Ti2V3N5 (P-6m2) by HSE06 => magnetic moment 0.2 μB/atom
MnZn3Te2Se2 (Cmm2), lattice parameters set to MnNi3Te2Se2 values by r2SCAN => magnetic moment 0.6 μB/atom
FeCo4Pd8 (C2/m), at 8 gigapascals by HISS => magnetic moment 1.1 μB/atom
Ni2Co3Ru5 (Amm2), Amm2 atomic arrangement with 40% mixed pairs by PBEsol => magnetic moment 0.4 μB/atom
Li2MnCl4 (I-42m), +1.6% equibiaxial strain in (001) by WC => magnetic moment 0.7 μB/atom
LaMnNP (P4/nmm), -1.5% equibiaxial strain in (001) by r2SCAN => magnetic moment 0.5 μB/atom
Pt2PdMn3 (P3m1), in the ferromagnetic phase by HSE06 => magnetic moment 2.3 μB/atom
CaMn2Sb2 (P-3m1) by WC (remark: not the ground state) => magnetic moment 1.7 μB/atom
Ta5Fe (Cmmm), spins antiparallel between neighbouring (010) planes by PBEsol => magnetic moment 0.0 μB/atom
Mn2IrCo2CuAl2 (P-4m2), P-4m2 order with 67% unlike pairs by PBEsol => magnetic moment 1.0 μB/atom
CrMn2Ni (Fm-3m) by LDA (remark: doubtful) => magnetic moment 0.9 μB/atom
FeZnPb2O6 (R3) by PBEsol => magnetic moment 0.4 μB/atom
MnGaSbS (R3m) by PBEsol (remark: not the ground state) => magnetic moment 1.2 μB/atom
Ca2CoZn2 (Immm), lattice parameters set to Ca2PdZn2 values by PBEsol => magnetic moment 0.1 μB/atom
Eu3SnZnTe5 (R3m) by PBEsol => magnetic moment 2.1 μB/atom
L12 Fe3Pt (Pm-3m), -0.5% equibiaxial strain in (111) by LDA => magnetic moment 2.0 μB/atom [measured: unstrained Fe3Pt (Cu3Au type, Pm-3m): saturation moment per atom = 2.24 μB (0 K, ordered state)]
ZrNi4Sb (F-43m), -1.2% equibiaxial strain in (001) by SOGGA => magnetic moment 0.2 μB/atom
Re4Fe2PtCo3 (P4mm) by r2SCAN => magnetic moment 1.0 μB/atom
PtCoNi4 (Pmmm) by LDA => magnetic moment 0.8 μB/atom
Fe5PtPd4 (Cmmm) by PBEsol => magnetic moment 1.6 μB/atom
Sr2CuP2O8 (C2/m) by rSCAN => magnetic moment 0.1 μB/atom
KGeVCl6 (C2), spins up-down-up-down by LDA+U => magnetic moment 0.0 μB/atom
CaRhCoP2 (I-4m2), (100) in-plane biaxial strain of +1.5%, no out-of-plane cell relaxation by N12 => magnetic moment 0.1 μB/atom
EuAg4Sn (F-43m) by PBEsol => magnetic moment 1.2 μB/atom
Fe6CGe2 (P-62m) by rMGGAC => magnetic moment 1.5 μB/atom
Cr5Fe3 (Cmmm) by LDA => magnetic moment 0.0 μB/atom
full-Heusler FeCo2Ga, at 3 gigapascals by BEEF-vdW => magnetic moment 1.3 μB/atom [measured: FeCo2Ga (Fm-3m) at ambient pressure: net moment = 1.26 μB/atom]
MnCo7 (Fm-3m), at 3 gigapascals by OFR2 => magnetic moment 1.7 μB/atom
Ni2Ti3Cu3Al2 (Pm) by PBEsol+SOC => magnetic moment 0.1 μB/atom
LiNi5 (P-62m) by r2SCAN => magnetic moment 0.5 μB/atom
RuNiSi (P4/nmm) by AM05+SOC => magnetic moment 0.2 μB/atom
FeGa2S4 (P-3m1), spins antiparallel between neighbouring (10-10) planes by r2SCAN+rVV10 => magnetic moment 0.0 μB/atom